Calculated properties

L11 PdAg (space group R3̄m) / EAM (force field) / mean atomic volume: 16 Å^3/atom
AgZn₂InO₄ (space group I4̄2m) / r2SCAN+D4+SOC / mean atomic volume: 14 Å^3/atom
CuAlSnSe₄ (space group I4̄), (001) plane strained biaxially by -1% / DFT-r2SCAN / softest optical mode frequency at q = 0 (negative if unstable): 67.29 cm-1
BaSrCu₂S₂F₂ (space group P4mm), shear strain of +2.4% between the [110] and [001] directions / PBEsol+U / computed direct gap E_g,dir: 2.140 eV
YIn₂GaN₄ (space group P4̄2m), in the YScIn₂N₄ lattice / RS-DDH / computed band gap E_g: 1.4 eV
MgHgSeTe (space group P3m1) / PET-OMat-S (machine-learned potential) / B_0: 38 GPa
Sr₂Ca₂Pb₂P₂BiSb (space group Cm) / PET-OMAD-S (machine-learned potential) / B_0: 26 GPa
21R-silicon carbide / DFT-PBEsol / softest optical mode frequency at q = 0 (negative if unstable): 122.8 cm-1 / relative permittivity ε_r (electronic contribution, averaged over directions): 7.170 / long-wavelength index of refraction (isotropic average): 2.678 / optical anisotropy Δn (n_e − n_o): 0.043; vs measured: SiC (21-layer polytype, R3m): size of the birefringence 0.0382 (doped, at 584 nm, interference fringes in a prism); SiC (phase not stated): refractive index 2.67 (infrared); SiC (α): electronic permittivity 6.7 (from n squared)
ScAgTe2 (space group P-421m) / DD-r2SCANH / computed band gap E_g: 0.9 eV
In₂Ga₅AlP₈ (space group P3m1) / PET-MAD-S 1.6 (machine-learned potential) / softest optical mode frequency at q = 0 (negative if unstable): 34.53 cm-1 / direction-averaged lattice contribution to the thermal conductivity at 300 K: 31.34 W/(m·K) / in-plane (⊥ c) lattice thermal conductivity at 300 K: 37.99 W/(m·K) / lattice thermal conductivity parallel to c (300 K): 18.04 W/(m·K) / isotopically pure lattice thermal conductivity κ_pure at 300 K, averaged over x, y and z: 32.24 W/(m·K)
RbBrF2 (space group P63/mmc), +2% biaxial strain in the (0001) plane / DFT-HSE06 / strain along the (0001) plane normal: -1.919 %
In4AlAs5 (space group Imm2) / DFT-HSE06 / mean atomic volume: 27 Å^3/atom
HgCd4SSe4 (space group R3m) / PET-OMAD-S (machine-learned potential) / modulus of rigidity (Hill average): 14.45 GPa / polycrystalline Young's modulus (Hill): 39.71 GPa / elastic stiffness constant C11: 76.98 GPa / elastic stiffness constant C12: 42.57 GPa / elastic stiffness constant C13: 37.86 GPa / elastic stiffness constant C33: 82.03 GPa
Pt5SiP (space group P4/mmm) / HSEsol / density of electronic states g(E) within roughly 0.2 eV on either side of the Fermi level: 0.313 states/eV per atom
Ca₃Sc₂O₆ (space group I4/mmm) / DFT-HSE06 (remark: without LO-TO splitting) / highest-frequency Γ mode without LO–TO splitting: 727 cm-1
In₄NAs₂Bi (space group R3m), in the In₄NAs₂Sb lattice / DFT-HSE06 / density of electronic states g(E) within roughly 0.2 eV on either side of the Fermi level: 0.111 states/eV per atom
CaCu₂SiO₄ (space group I4̄2m) / DFT-r2SCAN (remark: without LO-TO splitting) / highest-frequency Γ mode without LO–TO splitting: 881 cm-1
CdI2-type vanadium diiodide, -1.5% uniaxial deformation along [11̄00] / MACE-MPA-0+D3(BJ) (machine-learned potential) (remark: without LO-TO splitting) / highest-frequency Γ mode without LO–TO splitting: 215 cm-1
TiWO₅ (space group Amm2) / MACE-MPA-0 (machine-learned potential) (remark: without LO-TO splitting) / highest-frequency Γ mode without LO–TO splitting: 799 cm-1
Hf₄GaP (space group I422) / DFT-r2SCAN / resistivity ρ at 300 K: 31 μΩ-cm
AuPd (space group Pmmn), in the AuCu lattice / vdW-DF3-opt2 / density of electronic states g(E) within roughly 0.2 eV on either side of the Fermi level: 0.763 states/eV per atom / average v_F: 4.034 10⁵ m/s
rock-salt calcium telluride (space group Fm3̄m) / PET-MAD-S 1.6 (machine-learned potential) / mean atomic volume: 33 Å^3/atom; vs measured: volume 31.93 Å³/atom (diffraction)
NaLuO₂ (space group P6₃/mmc) / DFT-HSE06 / mean atomic volume: 13 Å^3/atom
TiHfNiAu (space group P4mm) / DFT-r2SCAN / density of electronic states g(E) within roughly 0.2 eV on either side of the Fermi level: 0.639 states/eV per atom / average v_F: 3.390 10⁵ m/s / directionally averaged bare plasma frequency: 3.914 eV / in-plane Drude plasma frequency: 4.187 eV / intraband plasma frequency ω_p (E ∥ c): 3.301 eV / ⟨ρλ⟩ (orientational average): 13.16 10⁻¹⁶ Ω m²
SnSi5 (space group I-4m2), at 4.5 GPa / SCAN0 / computed band gap E_g: 1.7 eV
MgCd3TeS3 (space group Cm) / DFT-r2SCAN / formation enthalpy: -0.9 eV atom⁻¹
Hf₂Mo (space group Cmcm), +1% uniaxial deformation along [010] / WC / density of electronic states g(E) within roughly 0.2 eV on either side of the Fermi level: 1.151 states/eV per atom
In₅Al₂P₄As₃ (space group R3m), (0001) plane strained biaxially by +1.6% / DFT-PBEsol (remark: without LO-TO splitting) / highest-frequency Γ mode without LO–TO splitting: 424 cm-1
Mg6SSe2Te3 (space group Pm) / DFT-r2SCAN / max. Γ phonon freq. (computed cell): 330.3 cm-1
Rb2SnMg2Te4 (space group C2/m) / DFT-HSE06 / softest optical mode frequency at q = 0 (negative if unstable): 18.89 cm-1
InGa₅PBi₅ (space group P3m1) / DFT-r2SCAN / ρ: 6.876 g/cm^3 / mean nearest-neighbor separation: 2.671 angstrom / lattice constant a: 4.420 angstrom / unit-cell parameter c: 21.98 angstrom / average Bi-site bond length (4 nearest neighbors): 2.759 angstrom
RhPt5 (space group C2/m) / BEEF-vdW / mean atomic volume: 16 Å^3/atom